* InTiSe2 [R-3m]: r2SCAN V/N 24.5 A^3/atom
* Sc4Bi2AsTe [P2/m]: r²SCAN+rVV10 V/N 24.6 A^3/atom
* Sm3ONSe2 [C2/m]: r2SCAN V/N 22.2 A^3/atom
* C12H14O5S [P-1]: r²SCAN+rVV10 V/N 8.9 A^3/atom
* CuZn2Cl6 [C2/c]: r²SCAN+U+rVV10 V/N 23.4 A^3/atom
* BaSr2CaRh [P4/mmm]: r2SCAN V/N 41.6 A^3/atom
* Rb3Ga(IO3)6 [P-1]: r2SCAN V/N 17.0 A^3/atom
* TaCoB [P2_1/m]: r2SCAN V/N 10.8 A^3/atom
* CsHBrF [Pm]: r²SCAN+rVV10 V/N 25.0 A^3/atom
* K2Ti2O3Se2 [C2/m]: r2SCAN V/N 20.3 A^3/atom
* Ba2PuHfO6 [R-3]: r2SCAN V/N 15.6 A^3/atom
* C18H10CrN2O6 [P-1]: r²SCAN+rVV10 V/N 10.9 A^3/atom
* C10H12N2O4Zn [P2/c]: r²SCAN+rVV10 V/N 8.7 A^3/atom
* CsGaS3 [P2_1/c]: r²SCAN+rVV10 V/N 28.2 A^3/atom
* Sr8BiSb3I4 [R-3m]: r²SCAN+rVV10 V/N 39.5 A^3/atom
* La2Ni3IrGa4 [P-4m2]: r2SCAN V/N 17.6 A^3/atom
* V2Co2Pt [P4/mbm]: r2SCAN V/N 12.2 A^3/atom
* KMo2O2(PO4)(P2O7) [C2/c]: r²SCAN+U V/N 14.3 A^3/atom [experimental value: volume = 14.18 Å³/atom (diffraction)]
* PdIr2O6 [P321]: r2SCAN V/N 10.5 A^3/atom
* LuHfH4 [P4/mmm]: r2SCAN V/N 9.4 A^3/atom
* TlMgPuCl6 [P-31c]: r²SCAN+rVV10 V/N 29.9 A^3/atom
* LiBa4AuO6 [Cmcm]: r2SCAN V/N 17.9 A^3/atom
* Sr3RhZn2 [Pnma]: r2SCAN V/N 30.1 A^3/atom
* CdSeO3 [P2_1/c]: r2SCAN V/N 15.8 A^3/atom [experimental value: volume = 15.42 Å³/atom (298 K, diffraction)]